[DFT (r2SCAN)] SrCaTi₂O₆ (I4̄2m), keeping the SrCaHf₂O₆ lattice: electron effective mass = 0.84 m_e
[PET-OMat-S (machine-learned potential)] HfTiGe₂O₈ (Imm2), (001) biaxial strain, ε∥ = +1.5%, ε⊥ = 0: energy relative to the unstrained cell = 5.885 meV/atom, mean in-plane stress, positive in tension = 5.574 GPa
[DFT-PBEsol] AgF₂H (R3̄m), +1% (0001) biaxial strain: lowest optical phonon at the zone centre (negative if imaginary) = 107.6 cm⁻¹, mean electronic relative permittivity = 2.465, long-wavelength refractive index (mean over directions) = 1.570
[DFT (LDA)] WRhCoCu (F4̄3m) (remark: doubtful: it includes the strain energy of another functional's geometry): formation energy = 0.07 eV/atom
[r2SCAN+D3(BJ)] HfSnS₂Te₂ (P3̄m1): formation energy = -0.75 eV/atom
[DFT-PBEsol] Na₂CdSiSe₄ (I4̄2m): static dielectric constant = 8.0
[rev-vdW-DF2] PbZnSSe (R3m), at 0.5 GPa: hole mass (harmonic mean over directions) = 0.398 m_e
[TASK] GeC (P6₃/mmc), -3.6% strain along the [0001] axis, no transverse cell relaxation: calculated band gap = 0.67 eV
[PBEsol+D3] Cu2Al3 (P-3m1), +0.8% biaxial strain in the (10-10) plane: density of states within about 0.2 eV of the Fermi level = 0.266 states/eV per atom
[DFT (LDA)] Ba₂IrScO₆ (Fm3̄m) (remark: doubtful: a missing or small moment may come from starting with too little spin, or none): magnetic moment = 0.00 μB/atom
[DFT (r2SCAN)] CCl₃F₃Si (C2/m) (remark: doubtful: it includes the strain energy of another functional's geometry): formation energy = -1.54 eV/atom
[DFT (LDA)] CoOF (P4₁2₁2), all spins aligned parallel (remark: doubtful): volume = 9.0 Å³/atom
[DFT (r2SCAN)] SrVF6 (R-3m), on the lattice of BaVF6: largest spin moment on one atom = 0.968 μB
[GLLB-SC] ZnGaF₅ (Immm): calculated band gap = 7.36 eV
[DFT-PBEsol] TiNbSb (I4/mmm) (remark: without LO-TO splitting): highest zone-center phonon = 263 cm-1
[PET-MAD-S 1.6 (machine-learned potential)] BaMgNH (P6₃mc): elastic constant C44 = 41.71 GPa, Poisson's ratio (Hill average) = 0.221, longitudinal speed of sound in a polycrystal = 4.858 km/s, transverse speed of sound in a polycrystal = 2.909 km/s, elastic Debye temperature = 367.8 K
[r2SCAN+D3(BJ)] OF₂ (Pnma): formation energy = -0.01 eV/atom
[DFT (r2SCAN)] Pd2Si (P63/mmc), at 15 GPa: density of states within about 0.2 eV of the Fermi level = 0.383 states/eV per atom
[DFT-PBEsol] TiCo₅ (F4̄3m), +2.25% (001) biaxial strain (remark: doubtful): volume = 11.6 Å³/atom
[MACE-MPA-0 (machine-learned potential)] Ag₅Pt₂ (I4/mmm), keeping the Ag₅Cu₂ lattice: elastic constant C44 = 83.22 GPa, Poisson's ratio (Hill average) = 0.385, longitudinal speed of sound in a polycrystal = 3.881 km/s, transverse speed of sound in a polycrystal = 1.679 km/s, elastic Debye temperature = 222.6 K
[SevenNet-l3i5 (machine-learned potential)] MnLi₄Au (Cmmm) (remark: not the ground state): elastic Debye temperature = 263.1 K
[DFT (r2SCAN)] layered perovskite Sr₂RuO₄, at 10 GPa: volume = 12.8 Å³/atom [measured: Sr2RuO4 (I4/mmm) at ambient pressure: volume 13.64 Å³/atom (diffraction)]
[hybrid DFT (HSE06)] CaCd2O3 (Cmmm): formation energy = -1.38 eV/atom
[DFT (r2SCAN)] Cd₃In₂Al (Cmmm), -2.4% (001) biaxial strain: longest distance from In to its first shell of neighbours = 3.637 Å, strain normal to the (001) plane = 2.196 %
[r2SCAN+rVV10] SnCd₄SSe₄ (R3m): density of states within about 0.2 eV of the Fermi level = 0.091 states/eV per atom
[DFT (r2SCAN)] GaAlSTeSe (P1), -1.5% (100) biaxial strain: hole mass (harmonic mean over directions) = 0.606 m_e, median energy of the optical transitions = 5.528 eV, energy relative to the unstrained cell = 3.288 meV/atom, mean in-plane stress, positive in tension = -1.271 GPa
[DFT (r2SCAN)] CdGa₄P₄Se (R3m), keeping the CdGa₄As₄Se lattice: hole mass (harmonic mean over directions) = 0.192 m_e
[HISS] Ti2Ir2CoCuAl2 (P-4m2), spins up-up-down: magnetic moment = 0.05 μB/atom
[DFT (r2SCAN)] HfFePd₆ (P4/mmm), keeping the HfTiPd₆ lattice: calculated band gap = 0.00 eV
[MACE-MPA-0 (machine-learned potential)] Cd₆S₂Se₃Te (Cm), (001) biaxial strain, ε∥ = +1.6%, ε⊥ = 0: energy relative to the unstrained cell = 4.178 meV/atom, mean in-plane stress, positive in tension = 1.351 GPa
[MACE-MPA-0 (machine-learned potential)] Ni2CuSe6 (C2/m) (remark: doubtful: it includes the strain energy of another functional's geometry): formation energy = -0.16 eV/atom
[DFT (r2SCAN)] Sn₂AsTeSe₃ (C2), keeping the Sn₂SbTeSe₃ lattice: density of states within about 0.4 eV of the Fermi level = 0.335 states/eV per atom